C3H4N4O2 (P21/c): theory against experiment

Volume. Measurements give 9.93 Å³/atom (100 K, diffraction). Calculations give 9.42 Å³/atom with r²SCAN+rVV10.